Calculated properties

crystal, symmetry, system, functional, remark, result, experiment
monoclinic Ba2Y2O5, C2/m, -, GGA-PBEsol, -, median energy of optical transitions 8.211 eV, -
PtCuO4, I41md, -, GGA-PBEsol, -, net magnetization 0.09 μ_B/atom, -
rhombohedral CsIrS2, R3m, -, optB88-vdW, -, conduction-band effective mass 0.52 mₑ, -
Ga3AlBAs5, R3m, -, r²SCAN, -, ρ 4.912 g cm⁻³; average distance from each atom to its closest neighbor 2.337 Å; lattice constant a 3.897 Å; c lattice constant 47.92 Å; avg. 1NN shell distance (As site) 2.387 Å, -
orthorhombic La4GeP2Se, Imma, -, PET-OMat-S (machine-learned potential), -, polycrystalline transverse sound velocity 2.470 km s⁻¹; Debye temperature derived from elastic moduli 267.7 K, -
tetragonal Sc5Bi4S, I4/mmm, lattice parameters set to Sc5Sb4S values, r²SCAN, -, bulk modulus B 84 GPa, -
Y2Sn3, Cmcm, -, GGA-PBEsol, -, density of states within about 0.2 eV of the Fermi energy 0.559 states/eV per atom, -
tetragonal Tl2HCl, P4/mmm, -, rVV10, -, m_h* (harmonic average over directions) 0.326 mₑ; polycrystalline shear modulus in the Voigt-Reuss-Hill approximation 7.77 GPa; E_Hill 21.04 GPa; elastic stiffness c11 34.57 GPa; elastic stiffness c12 30.33 GPa, -
hexagonal GeSe2, P63/mmc, -, rev-vdW-DF2, -, density of states within about 0.2 eV of the Fermi energy 0.516 states/eV per atom; total energy with respect to the P41212 structure 195.9 meV atom⁻¹, -
monoclinic ZrSnPt2S8, C2/m, -, HSE, -, calculated band-gap energy 1.44 eV, -
ScBiS3, P-1, P-1 order with 75% unlike pairs, PET-OMat-S (machine-learned potential), -, E_form -1.07 eV atom⁻¹, -
rhombohedral Hf5Ga2C3, R-3m, -, MACE-MPA-0 (machine-learned potential), -, polycrystalline shear modulus in the Voigt-Reuss-Hill approximation 94.59 GPa; E_Hill 232.2 GPa; elastic stiffness c11 306.7 GPa; elastic stiffness c12 97.81 GPa; elastic stiffness c13 80.31 GPa; elastic stiffness c33 187.7 GPa, -
Sc4ZrCd5, P4/mmm, -, TM, doubtful: the cell isn't fully relaxed, cell volume per atom 21.4 A^3/atom, -
monoclinic Pb7SnS6Se2, P2/m, +1.5% equibiaxial strain in (100), HSE, -, calculated smallest direct gap 0.569 eV; E(ε) − E(0) 3.898 meV atom⁻¹; ⟨σ_∥⟩ (tension positive) 1.545 GPa, -
trigonal Ba3CaGe2O8, P-3m1, -, HSE06+BSE, -, lowest direct exciton binding energy 0.816 eV; excitation energy of the lowest-lying bright excitonic state 5.237 eV; BSE refractive index at 589 nm 1.913, -
hexagonal MgS, P63mc, relaxed from P63mc, PET-OMAD-S (machine-learned potential), -, cell volume per atom 22.5 A^3/atom, MgS (Fm-3m): volume = 17.61 Å³/atom (diffraction)
orthorhombic AgCNS, Pnnm, +1% biaxial strain in the (001) plane, GGA-PBEsol, -, conduction-band effective mass 0.65 mₑ, -
triclinic C12H10CuN12, P-1, -, rVV10, -, cell volume per atom 10.5 A^3/atom, "volume = 10.92 Å³/atom (293 K, diffraction)"
tetragonal Zr2MnZn, P4/mmm, external pressure of 7.5 GPa, GGA-PBEsol, -, density of states within about 0.2 eV of the Fermi energy 0.735 states/eV per atom; Fermi velocity averaged over the Fermi surface 3.622 10⁵ m/s, -
cubic K2SnCl6, Fm-3m, -, GGA-PBEsol, -, "ρ 2.788 g cm⁻³; average distance from each atom to its closest neighbor 2.675 Å; lattice constant a 9.919 Å; ⟨d_NN⟩ (K site, 12-fold coordination) 3.507 Å", "density = 2.687 g/cm³ (specific gravity), a = 9.988 Å"
monoclinic C10H4Br2N4S4, P21/c, external pressure of 1 GPa, rVV10, -, conduction-band effective mass 1.66 mₑ, -
tetragonal Ce3Ni2B2N3, I4/mmm, +0.5% equibiaxial strain in (001), HSE, -, calculated band-gap energy 0.00 eV, -
TiW2TaC4, P2/m, -, PET-OMat-S (machine-learned potential), without LO-TO splitting, ω_max(Γ) 705 cm⁻¹, -
rhombohedral Ba2IrAu, R3m, -, SevenNet-l3i5 (machine-learned potential), -, cell volume per atom 38.3 A^3/atom, -